{"formula": "TiSi", "sg": "Cmmm", "xc": "WC", "lowest optical phonon at the zone centre (negative if imaginary) [cm⁻¹]": 143.7}
{"formula": "cubic GaAs", "experiment": "volume = 22.59 Å³/atom (diffraction)", "xc": "rSCAN", "volume [Å³/atom]": 22.9}
{"formula": "AlGaIn2SbAs3", "sg": "Pmm2", "case": "+1% uniaxial strain along [010]", "xc": "PW91", "volume [Å³/atom]": 28.1}
{"formula": "Pd2GeSi", "sg": "Pmn21", "xc": "DFT (PBEsol)", "lattice constant a [Å]": 3.475, "lattice constant b [Å]": 5.688, "lattice constant c [Å]": 6.155, "density [g/cm³]": 8.559, "mean distance to the nearest neighbour [Å]": 2.462, "shortest distance from Si to its first shell of neighbours [Å]": 2.425}
{"formula": "wurtzite SiGe", "sg": "P63mc", "xc": "DFT (PBE)", "volume [Å³/atom]": 22.1}
{"formula": "B2 FeCo", "sg": "Pm-3m", "experiment": "a = 2.855 Å (CsCl type (B2)), density = 8.23 g/cm³ (wairauite, calculated from X-ray cell)", "xc": "DFT (PBEsol)", "lattice constant a [Å]": 2.811, "density [g/cm³]": 8.581, "mean distance to the nearest neighbour [Å]": 2.434, "shortest distance from Co to its first shell of neighbours [Å]": 2.434, "longest distance from Co to its first shell of neighbours [Å]": 2.434}
{"formula": "In2Ga3AlP6", "sg": "Cm", "case": "+0.8% biaxial strain in the (100) plane", "xc": "DFT (PBEsol)", "hole mass (harmonic mean over directions) [m_e]": 0.250, "energy relative to the unstrained cell [meV/atom]": 1.289, "mean in-plane stress, positive in tension [GPa]": 1.248}
{"formula": "Hg2SSe", "sg": "Cm", "case": "-1.2% biaxial strain in the (001) plane", "xc": "PET-OMAD-S (machine-learned potential)", "volume [Å³/atom]": 26.8}
{"formula": "Mo2ZrHfO8", "sg": "C222", "xc": "DFT (PBE)", "density of states within about 0.4 eV of the Fermi level [states/eV per atom]": 0.349, "spin polarisation near the Fermi level [%]": 74.19, "largest spin moment on one atom [μB]": 1.553}
{"formula": "CdAs", "sg": "Pbca", "case": "-0.8% biaxial strain in the (001) plane", "xc": "PW91", "calculated band gap [eV]": 0.17}
{"formula": "SnZnO2", "sg": "P4/nmm", "xc": "DFT (LDA)", "lowest optical phonon at the zone centre (negative if imaginary) [cm⁻¹]": -120.0}
{"formula": "rhombohedral SnCdO3", "experiment": "band gap = 3.07 eV (ilmenite)", "xc": "PBE+rVV10L", "calculated smallest direct gap [eV]": 1.277}
{"formula": "Hf2N", "sg": "P42/mnm", "case": "+1.5% biaxial strain in the (001) plane", "xc": "DFT (PBEsol)", "density of states within about 0.2 eV of the Fermi level [states/eV per atom]": 0.415, "mean in-plane stress, positive in tension [GPa]": 6.235}
{"formula": "rhombohedral CrCl3", "sg": "R-3", "case": "-0.75% uniaxial strain along [11-20]", "experiment": "unstrained CrCl3 (R-3): ordered moment = 2.86 μB (single crystal, for Cr, 5.5 K, single-crystal neutron diffraction)", "xc": "vdW-DF-C09", "largest spin moment on one atom [μB]": 2.821}
{"formula": "GeSiO4", "sg": "C2221", "case": "+2% uniaxial strain along [001]", "xc": "PET-OMat-S (machine-learned potential)", "energy relative to the unstrained cell [meV/atom]": 0.751, "uniaxial stress, positive in tension [GPa]": 0.820}
{"formula": "InSc3O6", "sg": "Cm", "case": "on the lattice of InGa3O6", "xc": "SCAN", "calculated band gap [eV]": 4.34}
{"formula": "Fe2O3", "sg": "R-3c", "experiment": "ordered moment = 4.9 μB (α, for Fe, 4.2 K)", "xc": "DFT (r2SCAN)", "density of states within about 0.2 eV of the Fermi level [states/eV per atom]": 0.933, "spin polarisation near the Fermi level [%]": -34.34, "largest spin moment on one atom [μB]": 2.901}
{"formula": "antifluorite SnMg2", "xc": "WC", "remark": "doubtful", "density of states within about 0.2 eV of the Fermi level [states/eV per atom]": 0.074}
{"formula": "MoWSe4", "sg": "P-3m1", "experiment": "Mo0.5W0.5Se2 (monolayer, P63/mmc): optical gap = 1.65 eV (monolayer, 12 K, photoluminescence)", "xc": "HSE06@PBE", "calculated band gap [eV]": 1.30}
{"formula": "SnGe3Se3Te", "sg": "Pm", "case": "+0.75% uniaxial strain along [010]", "xc": "DFT (LDA)", "electron effective mass [m_e]": 0.23}
{"formula": "SnGe3Te4", "sg": "Cm", "case": "-1% biaxial strain in the (001) plane", "xc": "DFT (r2SCAN)", "hole mass (harmonic mean over directions) [m_e]": 0.164}
{"formula": "GaCrS2Cl2", "case": "isolated sheet", "xc": "RPBE", "remark": "doubtful", "electron affinity [eV]": 6.10}
{"formula": "BaNCTeCl", "sg": "P21/m", "xc": "mBJ", "electron effective mass [m_e]": 1.91}
{"formula": "TaNb7C4N4", "sg": "C2", "case": "+0.8% biaxial strain in the (001) plane", "xc": "DFT (r2SCAN)", "longest distance from Ta to its first shell of neighbours [Å]": 2.242, "strain normal to the (001) plane [%]": -0.609}